Computed values

| formula | space group | case | lab value | functional | remark | result |
|---|---|---|---|---|---|---|
| pyrargyrite Ag3SbS3 | R3c | - | optical gap 1.93 eV (pyrargyrite, single crystal, 300 K, synthetic crystal, absorption edge) | HSE06@PBE | - | calculated bandgap 1.22 eV |
| Mn2Sb2Al2O9 | Pbam | - | - | PBE+U | - | formation energy per atom -2.31 eV per atom |
| trigonal GaAlNP | P3m1, trigonal | - | - | DFT (PBEsol) | - | single-crystal elastic constant C44 52.61 GPa |
| trigonal Hf2SnO6 | P-3m1, trigonal | under 5 GPa pressure | - | DFT (PBEsol) | - | electron effective mass m* 0.61 m_e |
| B2 CoFe | Pm-3m, cubic | (001) in-plane biaxial strain of +1% | - | SevenNet-l3i5 (machine-learned potential) | - | minimum optical phonon frequency ω_min at the Γ point (imaginary modes negative) 171.9 cm^-1 |
| cubic Al4N3P | P-43m, cubic | - | - | r2SCAN meta-GGA | - | bulk modulus K 162 GPa |
| zinc-blende AlAs | F-43m | -1.5% biaxial strain in the (110) plane | unstrained AlAs (F-43m): band gap 2.16 eV (approximate) | HSE06@PBE | - | calculated bandgap 1.89 eV |
| rocksalt nickel monoxide | - | - | highest zone-centre phonon 399 cm⁻¹ (at room temperature, by infrared reflectivity, on a single crystal) | DFT (PBEsol) | not the ground state; doubtful; without LO-TO splitting | maximum zone-center phonon frequency (no LO-TO splitting) 338 cm^-1 |
| 3R-molybdenum(IV) sulfide | - | +1.5% [0001]/[11-20] shear strain | - | PBE+D3(BJ) | - | average nearest-neighbor distance ⟨d_NN⟩ 2.398 Å; shortest bond length from Mo to its first coordination sphere 2.398 Å; longest Mo–neighbour distance in the first coordination sphere 2.401 Å |
| orthorhombic RbVMnO6 | Imma, orthorhombic | (100) in-plane biaxial strain of +1.5% | - | SevenNet-0 (machine-learned potential) | - | strain energy per atom 2.719 meV per atom; ⟨σ_∥⟩ (tension positive) 2.058 GPa |
| orthorhombic NbMoReWS8 | Pmm2, orthorhombic | - | - | PBE+D3(BJ) | - | volume per atom 17.2 Å3/atom |
| MoSi3C4 | P3m1 | - | - | PET-MAD-S 1.6 (machine-learned potential) | - | formation energy per atom -0.05 eV per atom |
| ScBiSb2Te6 | - | sheet, +1.5% biaxial strain in its plane | - | HSE06 hybrid DFT | doubtful | valence band maximum below the vacuum level 5.19 eV |
| monoclinic In4AsPSb2 | Pm, monoclinic | +1% uniaxial strain parallel to [100] | - | DFT (PBE) | - | cell parameter a 6.391 Å; b-axis lattice constant 4.475 Å; unit-cell parameter c 8.986 Å; density 5.225 g/cm³; average nearest-neighbor distance ⟨d_NN⟩ 2.684 Å; shortest bond length from In to its first coordination sphere 2.595 Å |
| fcc copper | - | - | bulk modulus 140 GPa (fcc) | DFT-LDA | - | bulk modulus K 206 GPa |
| Ba2PbSnO6 | P4/mmm | - | - | rSCAN | doubtful: it includes the strain energy of another functional's geometry | formation energy per atom -2.25 eV per atom |
| cubic strontium tin oxide | - | - | SrSnO3 (Pnma): volume 13.07 Å³/atom (diffraction) | LAK | - | volume per atom 13.6 Å3/atom |
| α-Sn | Fd-3m | - | Debye temperature 210 K (gray); Sn (I41/amd): Knoop hardness 0.0706 GPa (polycrystal, 50 g load), longitudinal speed of sound 3320 m/s (298 K, rolled), transverse speed of sound 1.67 km/s (polycrystal, 295 K) | MACE-MPA-0 (machine-learned potential) | - | Vickers hardness (empirical model) 1.618 GPa; polycrystalline longitudinal sound velocity 3.027 km s⁻¹; v_t (polycrystal) 1.395 km s⁻¹; Debye temperature from elastic constants 141.9 K |
| rhombohedral YSc2In2N5 | R3m, rhombohedral | - | - | DFT-LDA | - | direction-averaged hole mass m_h (harmonic mean) 0.406 m_e |
| rhombohedral ordered GeS0.75Se0.25 | R-3m, rhombohedral | - | - | PET-MAD-S 1.6 (machine-learned potential) | without LO-TO splitting | maximum zone-center phonon frequency (no LO-TO splitting) 260 cm^-1 |
| hexagonal ordered Ta0.5Nb0.5N | P-6m2, hexagonal | - | - | DFT (PBE) | - | minimum optical phonon frequency ω_min at the Γ point (imaginary modes negative) 175.6 cm^-1 |
| hexagonal Cs3AgO | P6_3/mmc, hexagonal | (10-10) in-plane biaxial strain of -2% | - | DFT (PBEsol) | doubtful | direction-averaged hole mass m_h (harmonic mean) 1.153 m_e |
| hexagonal TiCoSi | P-62m, hexagonal | -0.75% uniaxial strain parallel to [0001] | - | DFT (PBEsol) | - | cell parameter a 5.981 Å; unit-cell parameter c 3.657 Å; density 5.932 g/cm³; average nearest-neighbor distance ⟨d_NN⟩ 2.394 Å; shortest bond length from Si to its first coordination sphere 2.313 Å; longest Si–neighbour distance in the first coordination sphere 2.587 Å |
| trigonal Sn4Ge2SeTe5 | P3m1, trigonal | (0001) in-plane biaxial strain of -1.5% | - | DFT (PBE) | - | volume per atom 30.1 Å3/atom |
| orthorhombic Ca5Ga2As6 | Pbam, orthorhombic | under 1 GPa pressure | Ca5Ga2As6 (Pbam) at ambient pressure: volume 23.90 Å³/atom (diffraction) | MACE-MPA-0 (machine-learned potential) | - | volume per atom 24.0 Å3/atom |
| Zr3SnS8 | - | freestanding sheet | - | vdW-DF-C09 | - | electronic DOS in a window of about ±0.2 eV centered on the Fermi energy 0.068 states/eV per atom; mean 2D Young's modulus 64.63 N/m |
| tetragonal HfTaC2 | P-4m2, tetragonal | (100) in-plane biaxial strain of +2% | - | r2SCAN+rVV10 | - | electronic DOS in a window of about ±0.2 eV centered on the Fermi energy 0.311 states/eV per atom; Fermi-surface average of v_F 6.268 10⁵ m/s; strain energy per atom 12.59 meV per atom; ⟨σ_∥⟩ (tension positive) 6.917 GPa |
| hexagonal ZrMn6Al3As3 | P-6m2, hexagonal | - | - | DFT (PBEsol) | - | formation energy per atom -0.36 eV per atom |
| trigonal MgCdZnSe3 | P3m1, trigonal | - | - | WC | - | direction-averaged hole mass m_h (harmonic mean) 0.275 m_e |
| M'-yttrium orthotantalate | - | (001) in-plane biaxial strain of +1.6% | unstrained YTaO4 (M' (modified monoclinic), P2/c): highest zone-centre phonon 818 cm⁻¹ (powder, Raman-active modes only, Raman spectroscopy) | DFT (PBE) | without LO-TO splitting | maximum zone-center phonon frequency (no LO-TO splitting) 776 cm^-1 |
| monoclinic Pb4SSeTe2 | C2/m, monoclinic | +0.75% uniaxial strain parallel to [100] | - | rev-vdW-DF2 | doubtful | direction-averaged hole mass m_h (harmonic mean) 0.130 m_e |
| copper dibromide (CuBr2) | - | freestanding sheet | - | DFT-LDA | - | electronic DOS in a window of about ±0.2 eV centered on the Fermi energy 1.415 states/eV per atom; degree of spin polarisation around E_F -29.31 %; highest spin moment of any atom 0.257 μ_B |